Calculated properties

TPSS predicts that Cr4VN5 (R-3m) (remark: doubtful) has a theoretical energy gap of 0.00 eV. DFT-HSE06 predicts that a sheet of GeO has a theoretical energy gap of 3.33 eV. PW91 gives Tl4V2O7 (P-3m1) (+2% uniaxial strain along [1-100]) a theoretical energy gap of 2.62 eV. DFT-PBEsol predicts that a sheet of SnPtS4 has a theoretical energy gap of 1.19 eV. PBE+D3(BJ) gives VW2NbS8 (Pmm2) (+0.75% biaxial strain in the (010) plane) a theoretical energy gap of 0.00 eV. PBE0@PBE gives cubic perovskite KMgF3 (Pm-3m) (+3.6% biaxial strain in the (001) plane) a theoretical energy gap of 9.60 eV. GW (G₀W₀@PBE) gives rock-salt KCl a theoretical energy gap of 8.07 eV. Measurements on KCl (Fm-3m) find a band gap of 8.5 eV. HSE06@PBE gives ordered Rb0.5K0.5AsF6 (P-1) (-0.8% biaxial strain in the (001) plane) a theoretical energy gap of 7.80 eV.